* SbSI (space group Pnma, No. 62), Se_S center, on 1 of 8 sublattice sites: DFT-r2SCAN (remark: doubtful: it includes the strain energy of another functional's geometry) ΔE_sub 0.06 eV
* LaBiI₆, neutral La_Bi center in a sheet, 32-atom simulation cell, with respect to the elemental phases: DFT-PBE energy of formation -4.25 eV
* Ga₄TeSe₂S (space group P3m1, No. 156), Br_S center, on 1 of 4 sublattice sites: PBEsol+D3(BJ) (remark: doubtful: it includes the strain energy of another functional's geometry) ΔE_sub 0.81 eV
* Sc3In2N5 (space group C2/m), O substituting for N (site 1 of 3), 1 in 15: LAK (remark: doubtful: it includes the strain energy of another functional's geometry) ΔE_sub -2.06 eV
* ZrSiO4 (space group I-4m2), (100) surface, 9.3 Å film: DFT-PBE E_vac − E_VBM 5.49 eV
* SiC₃ (space group P4̄m2, No. 115): DFT-PBEsol bulk modulus 289 GPa
* CdZn₃O₄ (space group Cm, No. 8): SevenNet-0 (machine-learned potential) volume 13.5 A^3/atom
* C (space group R3̄m, No. 166), atomically thin sheet, 2 ML: DFT (LDA) (remark: doubtful) workfunction 4.50 eV [lab value: C (graphene monolayer, P63/mmc): work function 4.4 eV (monolayer, UPS)]
* WGeSi (space group Cmcm), (010) surface, 4.0 Å film: DFT-PBE workfunction 4.39 eV
* MgO(001) slab (space group Fm3̄m, No. 225), thickness t = 12.6 Å: DFT-HSE06 E_vac − E_VBM 6.36 eV [lab value: MgO (Fm-3m): ionisation energy 6.7 eV (MIES)]
* PdPtGeSi (space group Pm, No. 6): DFT-PBE (remark: doubtful: it includes the strain energy of another functional's geometry) formation energy referenced to the Pmc21 phases of Pt₂GeSi and Pd₂GeSi -11.53 meV/atom
* Co2PtPdSi4 (space group Pm), neutral Co vacancy (next to 2 Co, 2 Pt and 6 Si), 32-atom cell: DFT-PBE near-Fermi-level density of states (DOS, window half-width ≈ 0.4 eV) 0.314 states/eV per atom
* Pt₄GeSi(010) slab (space group C2/m, No. 12), thickness t = 6.0 Å: DFT-PBE near-Fermi-level density of states (DOS, window half-width ≈ 0.2 eV) 0.344 states/eV per atom
* NbSnS₄ (space group P3̄m1, No. 164), Sb_S center (next to 3 Nb), Sb doping level: 6.25%: DFT (LDA) near-Fermi-level density of states (DOS, window half-width ≈ 0.4 eV) 0.318 states/eV per atom
* Nb, (001) slab, ~10 Å thick, outermost Nb replaced by Ta: DFT-PBE workfunction 3.72 eV
* 4H-SnS2 (space group P63mc), P substituting for S (site 2 of 2), 1 in 16: PBE+D3(BJ) (remark: doubtful) cell spin magnetic moment 0.999 μ_B
* Rb2ClBr (space group P4/mmm), (110) surface, 5.8 Å film: DFT-PBE γ_surf 0.15 J/m^2
* Pr2O3 (space group P-3m1), (0001) surface, 5.9 Å film: DFT-PBEsol (remark: doubtful) near-Fermi-level density of states (DOS, window half-width ≈ 0.2 eV) 3.684 states/eV per atom
* YScInN₃(110) slab (space group I4mm, No. 107), thickness t = 7.0 Å: DFT-r2SCAN E_vac − E_VBM 3.78 eV
* TiTaSi₂(112̄0) slab (space group R3̄m, No. 166), thickness t = 5.4 Å: rev-vdW-DF2 (remark: doubtful: it includes the strain energy of another functional's geometry) γ_surf 2.13 J/m^2
* ZnSiO₃ (space group R32, No. 155): MACE-MPA-0 (machine-learned potential) volume 9.2 A^3/atom [lab value: ZnSiO3 (C2/c): volume 11.05 Å³/atom (diffraction)]
* La₂Pd₂ZnSn (space group Pc, No. 7), neutral La_Zn center, 24-atom simulation cell, with respect to the elemental phases: DFT-PBEsol energy of formation 0.63 eV
* WGeSn(100) slab (space group C2/m, No. 12), thickness t = 4.3 Å: DFT-r2SCAN near-Fermi-level density of states (DOS, window half-width ≈ 0.2 eV) 1.125 states/eV per atom
* Y₂Sc₃N₅ (space group Immm, No. 71): DFT-PBEsol lowest zone-center optical phonon frequency (negative if imaginary) 140.4 1/cm
* Ba₂SeS (space group P4/mmm, No. 123): PET-OMat-S (machine-learned potential) Debye temperature from elastic wave velocities 223.5 K
* CsMn2P2 (space group I4/mmm): SCAN magnetization M 0.85 μB/atom
* NbSiC₂(101̄0) slab (space group P6₃mc, No. 186), thickness t = 8.3 Å: DFT-PBEsol near-Fermi-level density of states (DOS, window half-width ≈ 0.2 eV) 0.332 states/eV per atom
* Ga₂TeSe(112̄0) slab (space group R3̄m, No. 166), thickness t = 5.9 Å: DFT-PBEsol γ_surf 0.51 J/m^2
* 4H-SiC (space group P63mc), (10-10) surface, 10.7 Å film, hydrogen-capped: DFT-PBEsol surface formation energy with respect to the bulk and H₂ molecules -0.004 J/m^2
* ZnO (space group P3m1, No. 156), neutral Vac_Zn center, 36-atom simulation cell: DFT (LDA) (remark: doubtful: the moment doesn't fit the electron count, so bands are partly filled on this k-mesh) calculated largest energy gap near the Fermi level 1.025 eV, calculated energy of the lowest unoccupied state relative to the highest occupied state 0.000 eV [lab value: undoped ZnO (wurtzite, P63mc): band gap 3.4 eV (300 K)]
* InGaSb₂ (space group P3m1, No. 156), Sn_Sb center (next to 1 Ga and 3 In), Sn doping level: 12.5%: DFT-PBE a-axis lattice constant 4.497 angstrom, c 7.573 angstrom, ⟨d_NN⟩ (dopant site, 4-fold coordination) 2.772 angstrom, change in average atomic volume -0.337 %
* SrHfCO (space group R3m, No. 160): DFT-PBE a-axis lattice constant 3.429 angstrom, c 17.88 angstrom